First-principles data

MgLaYAl (F4̄3m, cubic) by r²SCAN => unit-cell edge length a 7.562 Å, ρ 4.287 g cm⁻³, average nearest-neighbour interatomic distance 3.274 Å, minimum nearest-neighbour distance 3.274 Å
BaPtGa (P4/nmm, tetragonal) by GGA-PBEsol => density of states within about 0.2 eV of the Fermi energy 0.689 states/eV per atom
CsAgSe₄(001) surface (P2₁2₁2₁, orthorhombic), 13.9-Å-thick slab by HSE => calculated bandgap energy 2.02 eV; vs experiment: bulk CsAgSe4 (P212121): band gap = 1.63 eV (optical diffuse reflectance)
WC-type TaN, Cr on the Ta site, 1-in-18 replacement by r2SCAN+rVV10 (remark: doubtful: the cell isn't fully relaxed) => density of states within about 0.4 eV of the Fermi energy 0.140 states/eV per atom
Zr₂Ta₃C₅ (I4/mmm, tetragonal), neutral Ta vacancy defect (site 2 of 2), supercell size: 50 atoms, reference: pure elements by BEEF-vdW (remark: doubtful: it includes the strain energy of another functional's geometry) => formation enthalpy 4.02 eV
WMoRhAl5 (P4/mmm), Si substituting for Al (next to 6 Al, 2 Mo, 2 Rh and 2 W), 1 in 20 by HSE (remark: doubtful: the cell isn't fully relaxed) => substitutional energy -1.40 eV
stannite Cu₂HgSnS₄, Si on the S site, doped with 25% silicon by HSE => calculated energy gap between occupied and unoccupied states 0.000 eV
PdPtNi₄B₂ (Amm2, orthorhombic) by r2SCAN+rVV10 => mean atomic volume 10.2 Å^3/atom
CuAgSiSSe₂ (P2₁, monoclinic) by HSE => mean interatomic distance between copper and its 4 nearest neighbouring atoms 2.418 Å, mean interatomic distance between silver and its 4 nearest neighbouring atoms 2.651 Å
SrIrZnSn (R3m) by r²SCAN => mean atomic volume 24.1 Å^3/atom
UAsTe(100) surface (P4/nmm, tetragonal), 10.2-Å-thick slab by PBEsol+SOC => calculated bandgap energy 0.00 eV; vs experiment: bulk UAsTe (UGeTe type, I4/mmm): band gap = 0 eV (metallic, no gap)
Ga₃NP₂(010) surface (Imm2, orthorhombic), 21.9-Å-thick slab by HSE => CBM depth below vacuum 4.58 eV